Simulation summary

Calculations on ZnSnSe₃ in R3̄, no. 148 with HSE (remark: doubtful: it relaxed to a cell whose proportions differ from the given one's by over 8%) yield a volume per atom of 26.8 Å^3/atom.

With MACE-MPA-0 (machine-learned potential), we obtain for WPdNi₂Ge₂ in P4mm, no. 99 a volume per atom of 13.7 Å^3/atom.

With HSE, we obtain for BeMg₂SeTe₂ in Imm2, no. 44 a volume per atom of 27.1 Å^3/atom.

With PET-MAD-S 1.6+D3(BJ) (machine-learned potential), we obtain for chalcopyrite CuGaS₂ in I4̄2d, no. 122 a volume per atom of 18.3 Å^3/atom. In the lab, it shows a volume of 18.75 Å³/atom (diffraction).

Calculations on Ti₄Mn₃Pd in P4/mmm, no. 123 (+0.8% [110] uniaxial strain) with r²SCAN (remark: doubtful) yield a volume per atom of 14.1 Å^3/atom.

Calculations on beta-BeO (under biaxial strain of +2% in the (100) plane) with GGA-PBEsol yield a volume per atom of 7.3 Å^3/atom. In experiments on unstrained BeO (P42/mnm), the volume is 6.97 Å³/atom (diffraction).

Calculations on ordered Hf₀.₅Ti₀.₅O₂ in Pm, no. 6 with r²SCAN yield a volume per atom of 10.3 Å^3/atom.

Calculations on Y₃ZnGa₂ in I4/mmm, no. 139 (under biaxial strain of +3% in the (001) plane) with GGA-PBEsol yield a volume per atom of 22.5 Å^3/atom.

Calculations on CaAl₂ZrO₆ in R32, no. 155 with r²SCAN+rVV10 yield a volume per atom of 9.7 Å^3/atom.

Calculations on HfNbMo₂N₄ in P3m1, no. 156 with GGA-PBEsol yield a volume per atom of 10.3 Å^3/atom.

Calculations on Ba₂MgAs₂ in Ibam, no. 72 with r²SCAN yield a volume per atom of 32.1 Å^3/atom.

Calculations on V₁₅Mn in Cmmm, no. 65 with PET-OMat-S (machine-learned potential) yield a volume per atom of 13.2 Å^3/atom.

With HSE, we obtain for Sr5N2Se2 in C2/m (+3% biaxial strain in the (001) plane) a volume per atom of 27.5 Å^3/atom.

Calculations on Bi₃SbSe₂Te₄ in Pm, no. 6 with rev-vdW-DF2 yield a volume per atom of 32.4 Å^3/atom.

Calculations on Ba3IrO6 in C2/m (+1.2% biaxial strain in the (010) plane) with MACE-MPA-0 (machine-learned potential) yield a volume per atom of 17.8 Å^3/atom.

Calculations on PdPt4 in C2/m (+1% uniaxial strain along [010]) with EAM (force field) yield a volume per atom of 15.0 Å^3/atom.

With r²SCAN, we obtain for FeZn₂Al₆ in P6̄2m, no. 189 (under biaxial strain of +0.5% in the (0001) plane) a volume per atom of 14.6 Å^3/atom.

Calculations on VTi2Si3C6 in P3m1 (at 2 GPa) with GGA-PBEsol yield a volume per atom of 11.2 Å^3/atom.

With MACE-MPA-0 (machine-learned potential), we obtain for BaLaNO in R3m, no. 160 (under biaxial strain of -1.6% in the (0001) plane) a volume per atom of 19.6 Å^3/atom.

Calculations on ScHfAu₄Si₂ in Amm2, no. 38 with GGA-PBEsol yield a volume per atom of 17.1 Å^3/atom.

Calculations on Y₄LuP₅ in I4/m, no. 87 with r²SCAN yield a volume per atom of 22.6 Å^3/atom.

Calculations on Mg2Sc2Mn in I4/mmm with GGA-PBEsol yield a volume per atom of 19.8 Å^3/atom.

With PET-OMat-S (machine-learned potential), we obtain for Rb₂AgBiBr₆ in Fm3̄m, no. 225 (-1% [111] uniaxial strain) a volume per atom of 37.1 Å^3/atom.

Calculations on CdSnO₃ in R3̄, no. 148 (at 10 gigapascals) with GGA-PBEsol yield a volume per atom of 12.2 Å^3/atom.

With rigid-ion Morse (force field), we obtain for calcium titanate-type MgAl₂O₄ (under biaxial strain of +3.6% in the (001) plane) a volume per atom of 8.9 Å^3/atom. In the lab, unstrained MgAl2O4 (Fd-3m) shows a volume of 9.87 Å³/atom (diffraction).

Calculations on ordered Mg₀.₅Cd₀.₅S in Pmc2₁, no. 26 with PET-OMat-S (machine-learned potential) yield a volume per atom of 24.6 Å^3/atom.

Calculations on SiGe₅O₁₂ in Cm, no. 8 (at 4.5 gigapascals) with r²SCAN yield a volume per atom of 12.9 Å^3/atom.

Calculations on YInPbCl6 in P312 with HSE yield a volume per atom of 34.7 Å^3/atom.

Calculations on RbScGaF₇ in Amm2, no. 38 (+2.4% [001] uniaxial strain) with MACE-MPA-0 (machine-learned potential) yield a volume per atom of 14.3 Å^3/atom.

Calculations on La₂Hg₆SiGe in Amm2, no. 38 with PET-OMat-S (machine-learned potential) yield a volume per atom of 24.9 Å^3/atom.

Calculations on Pd₂AlPb₃ in Fmm2, no. 42 with GGA-PBEsol yield a volume per atom of 21.2 Å^3/atom.

Calculations on W₃CrO₁₂ in I4mm, no. 107 with LDA yield a volume per atom of 13.2 Å^3/atom.